Simulation summary

Mg3Zn5O8 [Imm2, No. 44], biaxial ε_∥ = +1.5%, (010) plane / rigid-ion Morse (force field) / V/N 12.5 Å3/atom
BAlN2 [P-4m2, No. 115] / WC / computed minimum direct band gap 2.971 eV
α-quartz SiO2 [P3221], at 16 GPa / Vashishta (force field) / V/N 9.5 Å3/atom [experiment: SiO2 (P3221) at ambient pressure: volume = 12.56 Å³/atom (diffraction)]
CaCdPF [P4/nmm, No. 129] / r2SCAN+rVV10+SOC / E_form -1.96 eV per atom
CuAu-ordered InGaSb2 [P-4m2, No. 115], [110]–[001] shear strain: +5.4% / DFT (PBEsol) / lowest zone-centre optic mode frequency (negative when imaginary) 41.01 cm⁻¹
InGa3Al2N6 [P3m1, No. 156], biaxial ε_∥ = +0.75%, (0001) plane / DFT (PBE) / V/N 12.2 Å3/atom
Si7C [P-43m], +1.8% shear strain between [110] and [001] / DFT (PBEsol) / computed band gap 0.00 eV
GeSi3O8 [P3, No. 143], biaxial ε_∥ = +2.4%, (0001) plane / AM05 / strain energy E_s 4.018 meV/atom / average of the two in-plane principal stresses (tension taken as positive) 1.678 GPa